DFT results

Measurements on ZnV2O6 (C2/m) find a band gap of 2.09 eV (powder, diffuse reflectance).
Q: What does HSE06 hybrid DFT give for ZnV2O6 in C2?
A: The calculated largest gap near EF is 4.034 eV and the calculated HOMO-LUMO gap is 4.034 eV.

Task: estimate the DFT (PBEsol) result for MnS (manganese monosulfide) in #166.
Answer: calculated largest gap near EF 0.346 eV and calculated HOMO-LUMO gap 0.346 eV

Q: What does r2SCANh give for Sn2S3Se in #156?
A: The calculated largest gap near EF is 1.497 eV and the calculated HOMO-LUMO gap is 1.497 eV.

When Zr3N4 (cubic Th3P4 type, I-43d) is measured, the band gap is 1.6 eV (direct; spectroscopy combined with theory, soft X-ray spectroscopy).
Task: estimate the HSEsol result for Zr3N4 (trizirconium tetranitride) in #141.
Answer: calculated largest gap near EF 1.544 eV and calculated HOMO-LUMO gap 1.544 eV

Task: estimate the PBE0@PBE result for Sr2PdO3 in Immm.
Answer: calculated largest gap near EF 2.671 eV and calculated HOMO-LUMO gap 2.671 eV

Q: What does PBEsol+D3(BJ) give for the neutral V_As defect (site 1 of 2) in Al4PSbAs2 in #82 (32-atom cell)?
A: The calculated largest gap near EF is 0.282 eV and the calculated HOMO-LUMO gap is 0.000 eV.

Q: What does r2SCANh give for a neutral Ga vacancy in GaAlPAs in Pmm2 (32-atom cell) (remark: doubtful: the moment doesn't fit the electron count, so bands are partly filled on this k-mesh)?
A: The calculated largest gap near EF is 1.480 eV, the calculated HOMO-LUMO gap is 0.000 eV, the total spin moment ms of the cell is 0.500 μ_B and the maximum spin magnetic moment on a single atom is 0.065 μ_B.

Q: What does DFT (PBE) give for a free-standing 2D crystal of InS (indium(II) sulfide)?
A: The calculated largest gap near EF is 1.933 eV and the calculated HOMO-LUMO gap is 1.933 eV.

Q: What does HSE06@PBE give for Si2COS in Cc?
A: The calculated largest gap near EF is 3.804 eV and the calculated HOMO-LUMO gap is 3.804 eV.

Q: What does PBE0 give for the neutral Fe_Bi defect (site 2 of 2) in ScBi2FeO6 in #146 (30-atom cell) (remark: not the ground state)?
A: The calculated largest gap near EF is 3.509 eV, the calculated HOMO-LUMO gap is 3.509 eV, the total spin moment ms of the cell is 20 μ_B and the maximum spin magnetic moment on a single atom is 4.209 μ_B.

In experiments on undoped In2Ge2O7 (C2/m), the band gap is 4.43 eV.
Task: estimate the PBE+D3(BJ) result for Mg substituting for In in In2Ge2O7 in Fd-3m (1 in 8).
Answer: calculated largest gap near EF 1.446 eV and calculated HOMO-LUMO gap 0.000 eV

Q: What does B3LYP give for the neutral S_Sn defect in TiSnS4 in #164 (24-atom cell)?
A: The calculated largest gap near EF is 1.508 eV and the calculated HOMO-LUMO gap is 1.508 eV.